First-principles data

CoNiGe2 (Pmn2_1) | DFT (LDA) | cell volume per atom: 12.5 A^3/atom
EuGe2-type BaSi2 | MACE-MPA-0 (machine-learned potential) | cell volume per atom: 25.7 A^3/atom; vs lab value: volume 25.20 Å³/atom (diffraction)
SiSe2 (C2), -2% (001) biaxial strain | PET-OMAD-S (machine-learned potential) | cell volume per atom: 29.6 A^3/atom; vs lab value: unstrained SiSe2 (Ibam): volume 28.25 Å³/atom (diffraction)
CaCoNiBi2 (I-4m2) | DFT-PBEsol | cell volume per atom: 21.9 A^3/atom
ZrNbSe2Te2 (P2/m) | DFT-PBE | cell volume per atom: 28.2 A^3/atom
ZrSiN2O (Cm) | DFT-PBE | cell volume per atom: 14.6 A^3/atom
HfSn3S8 (R-3m) | DFT-PBEsol | cell volume per atom: 23.0 A^3/atom
SrZrGaSb (Amm2), +1% uniaxial strain along [100] | DFT-PBE | cell volume per atom: 27.5 A^3/atom
Sc3AlO6 (R3) | SevenNet-0 (machine-learned potential) | cell volume per atom: 11.1 A^3/atom
IrSi (P2_13) | DFT-PBEsol | cell volume per atom: 13.2 A^3/atom; vs lab value: IrSi (Pnma): volume 13.99 Å³/atom (diffraction)
ScAlN2 (R-3m), -1% biaxial strain in the (10-10) plane | DFT-PBEsol | cell volume per atom: 9.6 A^3/atom
VW4Si10 (I4/mmm), at 4 GPa | PET-OMat-S (machine-learned potential) | cell volume per atom: 13.3 A^3/atom
B2 BePd (Pm-3m) | DFT-PBE | cell volume per atom: 11.3 A^3/atom; vs lab value: volume 11.13 Å³/atom (diffraction)
HfZrSe2Te2 (P2/m) | MACE-MPA-0 (machine-learned potential) (remark: doubtful: it relaxed to a cell whose proportions differ from the given one's by over 8%) | cell volume per atom: 33.1 A^3/atom
ordered Al0.5Ga0.5B2N3 (Pm), -2% (001) biaxial strain | CHGNet 0.3.0 (machine-learned potential) | cell volume per atom: 7.3 A^3/atom
BaPbZr2O6 (Pmm2) | MACE-MPA-0 (machine-learned potential) | cell volume per atom: 15.3 A^3/atom
Y4Bi3Sb (Pm-3m) | DFT (LDA) | cell volume per atom: 29.2 A^3/atom
Nb3VO8 (Cmmm), uniaxially strained by +1.2% along [001] | PET-OMat-S (machine-learned potential) | cell volume per atom: 12.1 A^3/atom
β-NaS, P63/mmc before relaxation | DFT-PBE | cell volume per atom: 22.6 A^3/atom; vs lab value: NaS (R-3m): volume 26.23 Å³/atom (diffraction)
CdZnSeTe (P3m1), +0.5% biaxial strain in the (0001) plane | PET-OMat-S (machine-learned potential) | cell volume per atom: 30.0 A^3/atom
Tl (P63/mmc), at 1.5 GPa | DFT (r2SCAN) | cell volume per atom: 29.0 A^3/atom; vs lab value: Tl (P63/mmc) at ambient pressure: volume 28.57 Å³/atom (297 K, diffraction)
GeSiO4 (P321), +2% biaxial strain in the (0001) plane | DFT (r2SCAN) | cell volume per atom: 17.3 A^3/atom
PbSn4Te5 (I4/mmm), +1% (100) biaxial strain | DFT-PBEsol | cell volume per atom: 32.0 A^3/atom
Nb (Im-3m) | DFT-PBEsol | cell volume per atom: 17.5 A^3/atom; vs lab value: volume 18.07 Å³/atom (diffraction)
LiLaHfTiO6 (F-43m) | PET-MAD-S 1.6 (machine-learned potential) | cell volume per atom: 12.5 A^3/atom
Mn2FeTe3 (R-3c), at 4 GPa | CHGNet 0.3.0 (machine-learned potential) | cell volume per atom: 17.6 A^3/atom
Ba2LaTaO6 (C2/m) | PET-OMAD-S (machine-learned potential) | cell volume per atom: 16.1 A^3/atom
L12 MnPt3 (Pm-3m) | DFT-PBEsol | cell volume per atom: 14.5 A^3/atom; vs lab value: volume 14.80 Å³/atom (diffraction)
Co4C2AsCl (P-6m2) | DFT (r2SCAN) | cell volume per atom: 10.8 A^3/atom
CdMnTe2 (P-3m1), uniaxially strained by -2% along [0001] | MACE-MPA-0 (machine-learned potential) | cell volume per atom: 27.0 A^3/atom
LuNi2 Laves phase (Fd-3m), -1.6% uniaxial strain along [001] | PET-OMAD-S (machine-learned potential) | cell volume per atom: 14.1 A^3/atom; vs lab value: unstrained LuNi2 (Fd-3m): volume 14.81 Å³/atom (diffraction)
GaBNAs (P3m1) | DFT (LDA) | cell volume per atom: 13.6 A^3/atom